Computed values

Na2SrO2 (P-3m1), (11-20) surface, 5.6 Å film; HISS+SOC; ionization energy: 4.59 eV
rhombohedral yttrium indium selenide (YInSe₃) (R3c, #161), neutral vacant Y site (VY), periodic cell with 30 atoms; r2SCAN; calculated gap between filled and empty levels: 0.501 eV
Pb5S3Se2 (C2/m); PBEsol (remark: without LO-TO splitting); top optical phonon: 203 cm-1
Pd2B (Pnnm); r2SCAN; volume: 12.7 Å³/atom; vs experiment: volume 12.47 Å³/atom (diffraction)
trigonal Hf₈C₃As₂N₃ (P3̄m1, #164), O on the N site (ON) (site 1 of 2), doped with 16.7% oxygen; rSCAN; density of states within about 0.4 eV of the Fermi level: 0.222 states/eV per atom
monoclinic Ta₂W₂S₃Se₅ (Pm, #6), neutral vacant W site (VW) (next to 1 S and 5 Se), periodic cell with 24 atoms; r2SCAN+SOC; density of states within about 0.4 eV of the Fermi level: 0.442 states/eV per atom
orthorhombic cadmium vanadium oxide (CdVO₃) (Pnma, #62), (100) surface plane, thickness t = 21.4 Å; r2SCAN+D3(BJ); largest spin moment on one atom: 0.786 μB
Ca-Pd-Sn compound CaPd₂Sn, (100) thin film, thickness ≈ 8 Å, indices referred to the ordered cell, Pb substituted for the outermost Sn; r2SCAN; work function: 3.38 eV
monoclinic magnesium cadmium zinc oxide (Mg₂CdZnO₄) (Cm, #8), (010) surface plane, thickness t = 5.0 Å; r2SCAN+rVV10 (remark: doubtful: it includes the strain energy of another functional's geometry); surface energy: 1.37 J/m2
PbSi2 (P3m1); r2SCAN; density of states within about 0.4 eV of the Fermi level: 0.124 states/eV per atom
rock-salt GaTe (Fm-3m), (001) surface, 11.6 Å film; r2SCAN; mean distance to the nearest neighbour: 2.792 Å; distance between the film's outermost nuclei: 9.702 Å; shortest distance between two atoms: 2.768 Å
rhombohedral La-Pt compound La₃Pt₂ (R3̄, #148), neutral Pt-on-La antisite (PtLa) (14-fold site), periodic cell with 30 atoms; PBEsol; density of states within about 0.4 eV of the Fermi level: 0.854 states/eV per atom
Y3ZnGa2 (P-3m1); PET-MAD-S 1.6 (machine-learned potential); volume: 22.7 Å³/atom
monoclinic Sr₂GeO₄ (strontium orthogermanate) (P2₁/c, #14), P on the O site (PO) (site 1 of 4), 1 out of 16; HSE06; calculated widest gap near the Fermi level: 1.760 eV; calculated gap between filled and empty levels: 1.760 eV; net spin moment of the cell: 1 μB; largest spin moment on one atom: 0.402 μB
Hf-Zr-Ag compound HfZr₂Ag, (110) thin film, approximately 9 Å thick, with Sc on the outermost Zr sites; PBEsol; work function: 3.37 eV
orthorhombic rubidium palladium oxide (Rb₂PdO₂) (Cmc2₁, #36), Cs on the Rb site (CsRb) (4-fold site), 1 out of 12; HSE06; lattice constant a: 3.190 Å; lattice constant b: 11.50 Å; lattice constant c: 10.18 Å; mean distance from the doped site to its 4 nearest neighbours: 2.889 Å; change in volume per atom: 1.233 %